{"formula": "MgZnO2", "sg": "Pmn21", "case": "-1% biaxial strain in the (001) plane", "experiment": "MgZnO2 (alloy, P63mc): band gap 4.5 eV (film)", "xc": "HSE06@PBE", "calculated Eg^dir [eV]": 3.545}
{"formula": "orthorhombic BaTiO3", "case": "biaxially strained by +1.2% in the (001) plane", "experiment": "unstrained BaTiO3 (tetragonal, P4mm): smallest direct gap 3.05 eV (single crystal, 298 K, from k^2 extrapolation, optical absorption edge)", "xc": "DFT-PBEsol", "calculated Eg^dir [eV]": 2.558}
{"formula": "zirconium tin sulfide (ZrSn3S8)", "sg": "R-3m, rhombohedral", "case": "-1% [0001] uniaxial strain", "xc": "DFT-PBE", "calculated Eg^dir [eV]": 0.755}
{"formula": "Cd3HgSe2Te2", "sg": "Pmm2", "xc": "DFT-PBE", "calculated Eg^dir [eV]": 0.193}
{"formula": "hexagonal CdTe", "experiment": "CdTe (P63mc): band gap 1.47 eV (film, UV-Vis absorption)", "xc": "DFT-PBEsol", "calculated Eg^dir [eV]": 0.711}
{"formula": "Na3LiS4", "sg": "P3m1", "case": "-1% biaxial strain in the (0001) plane", "xc": "r2SCAN0", "calculated Eg^dir [eV]": 3.253}
{"formula": "ordered CuIn0.5Ga0.5O2", "sg": "P-3m1, trigonal", "xc": "DFT-PBE", "calculated Eg^dir [eV]": 0.846}
{"formula": "S2SiO6", "sg": "P21/c, monoclinic", "xc": "HSE06@PBE", "calculated Eg^dir [eV]": 7.033}
{"formula": "titanium oxide (TiO2)", "sg": "P21/c, monoclinic", "case": "in the HfO2 lattice", "experiment": "unstrained TiO2 (anatase, I41/amd): smallest direct gap 3.98 eV (experiment quoted from earlier work)", "xc": "GW (G₀W₀@PBEsol)", "calculated Eg^dir [eV]": 4.226}
{"formula": "tetragonal PbTiO3", "xc": "HSEsol", "calculated Eg^dir [eV]": 3.515}
{"formula": "SiC", "sg": "F-43m, cubic", "case": "in the GeC lattice", "experiment": "unstrained SiC (3C, F-43m): smallest direct gap 6.0 eV (298 K)", "xc": "PBEsol+D3", "calculated Eg^dir [eV]": 4.284}
{"formula": "ordered Sn0.5Si0.5O2", "sg": "Cmmm, orthorhombic", "case": "biaxially strained by +1% in the (001) plane", "xc": "HSE06@PBE", "calculated Eg^dir [eV]": 3.866}
{"formula": "CsRbSiBrI5", "sg": "Imm2", "case": "+2.4% biaxial strain in the (001) plane, other dimensions held", "xc": "HSE06@PBE", "calculated Eg^dir [eV]": 1.251}
{"formula": "barium lead zirconium oxide (BaPbZr2O6)", "sg": "Cmcm, orthorhombic", "xc": "MS2", "calculated Eg^dir [eV]": 3.457}
{"formula": "Nb2O5", "sg": "I4/mmm", "experiment": "Nb2O5 (orthorhombic, Pbam): band gap 3.5 eV", "xc": "LDA (VWN)", "calculated Eg^dir [eV]": 0.969}
{"formula": "ZrTi3O8", "sg": "Immm", "xc": "DFT-r2SCAN", "calculated Eg^dir [eV]": 2.510}
{"formula": "cuprite Cu2O", "experiment": "band gap 2.2 eV (0 K)", "xc": "GW (G₀W₀@PBEsol)", "calculated Eg^dir [eV]": 1.310}
{"formula": "HFeO2", "sg": "P-1, triclinic", "case": "at a pressure of 6 GPa", "xc": "DFT-PBEsol", "calculated Eg^dir [eV]": 0.333}
{"formula": "Rh2O3", "sg": "R-3c", "experiment": "Rh2O3 (III, Pbca): band gap 1.2 eV", "xc": "DFT-PBEsol", "calculated Eg^dir [eV]": 0.854}
{"formula": "InGa2AlO6", "sg": "R3", "xc": "revTPSS", "calculated Eg^dir [eV]": 2.844}
{"formula": "GeSi2O6", "sg": "C222, orthorhombic", "case": "-0.75% [001] uniaxial strain", "xc": "DFT-PBEsol", "calculated Eg^dir [eV]": 4.679}
{"formula": "ordered Cd0.5Zn0.5SnO2", "sg": "P4/nmm, tetragonal", "xc": "DFT-HSE06", "calculated Eg^dir [eV]": 1.670}
{"formula": "hafnium tungsten oxide (HfWO5)", "sg": "Pmn21, orthorhombic", "case": "at a pressure of 4 GPa", "xc": "DFT-r2SCAN", "calculated Eg^dir [eV]": 1.208}
{"formula": "monoclinic Li2ZrO3", "case": "+3% equibiaxial strain in (001), other strain components zero", "experiment": "unstrained Li2ZrO3 (C2/c): smallest direct gap 5.5 eV (powder, UV-vis diffuse reflectance)", "xc": "DFT-PBE", "calculated Eg^dir [eV]": 3.887}